compound; symmetry; method; remark; theoretical band gap [eV]; lab value
Zn2TaN3; Cmc21; HSE06 hybrid DFT; -; 3.52; Zn2TaN3 (alloy, P63mc): band gap 2.4 eV (film, UV-Vis absorption)
GaAl6Sb7; R3; HSE06 with spin-orbit coupling; -; 1.47; -
Cs2MgI2Cl2; I4/mmm; HSE06 hybrid DFT; -; 4.46; -
PmAlO3; P63/mmc; HSE06 hybrid DFT; 4f levels left out; 4.99; -
LiAgSiS3; P21/c; HSE06 hybrid DFT; -; 3.84; -
PtTi9O20; I-4; HSE06 hybrid DFT; -; 3.21; -
Zr2PbO; P-3m1; r2SCAN meta-GGA; -; 0.00; -
In3Ir(BO3)4; P-1; HSE06 hybrid DFT; -; 3.42; -
HfSn2O6; Pmmm; HSE06 hybrid DFT; -; 3.27; -
PtZnAl4As4; I-4; HSE06 hybrid DFT; -; 1.41; -
CeHfO4; Fd-3m; HSE06 hybrid DFT; -; 3.23; -
Ni3SnGe; Pmma; r2SCAN meta-GGA; -; 0.00; -
Li4Ta3NbO12; R3; HSE06 hybrid DFT; -; 5.21; LiNb0.25Ta0.75O3 (alloy, R3c): band gap 4.18 eV (diffuse reflectance)
Ir8O; P-3m1; r2SCAN meta-GGA; -; 0.00; -
FeSiP6; C2/m; r2SCAN meta-GGA; -; 0.00; -
BaThAs2; R-3m; HSE06 hybrid DFT; -; 0.65; -